How well do first-principles methods describe C10H8Cl2Cu2N2 (P21/c)?

### Volume
| source | value | notes |
|---|---|---|
| lab | 11.23 Å³/atom | 100 K, diffraction |
| lab | 11.45 Å³/atom | 293 K, diffraction |
| r²SCAN+rVV10 | 10.81 Å³/atom | calculated |